{"compound": "orthorhombic AlBP2", "space_group": "Pmc21", "method": "PET-OMat-S (machine-learned potential)", "Tr(κL)/3 at 300 K [W/mK]": 71.53, "average lattice thermal conductivity of the isotopically pure crystal at 300 K [W/mK]": 72.36}
{"compound": "tetragonal InAl2P3", "space_group": "I-4m2", "system": "at 2 GPa", "method": "PET-OMAD-S (machine-learned potential)", "Tr(κL)/3 at 300 K [W/mK]": 26.52, "lattice contribution to the thermal conductivity normal to the c axis at 300 K [W/mK]": 30.95, "average lattice thermal conductivity of the isotopically pure crystal at 300 K [W/mK]": 26.57}
{"compound": "ZnLu2O4", "space_group": "Fd-3m", "method": "GGA-PBEsol", "remark": "doubtful", "Tr(κL)/3 at 300 K [W/mK]": 8.285, "average lattice thermal conductivity of the isotopically pure crystal at 300 K [W/mK]": 8.312}
{"compound": "cubic BAs", "space_group": "F-43m", "system": "-1% uniaxial strain along [001]", "measured": "BAs (zincblende, F-43m): thermal conductivity 1000 W/(m K) (single crystal, grown by chemical vapor transport); unstrained BAs (F-43m): thermal conductivity 1500 W/(m K) (295 K, nanosecond TDTR); unstrained BAs (zincblende, F-43m): thermal conductivity 1300 W/(m K) (single crystal, 298 K)", "method": "GGA-PBEsol", "Tr(κL)/3 at 300 K [W/mK]": 1200, "lattice contribution to the thermal conductivity normal to the c axis at 300 K [W/mK]": 1211, "phonon thermal conductivity along the c-axis at 300 K [W/mK]": 1179, "average lattice thermal conductivity of the isotopically pure crystal at 300 K [W/mK]": 1379}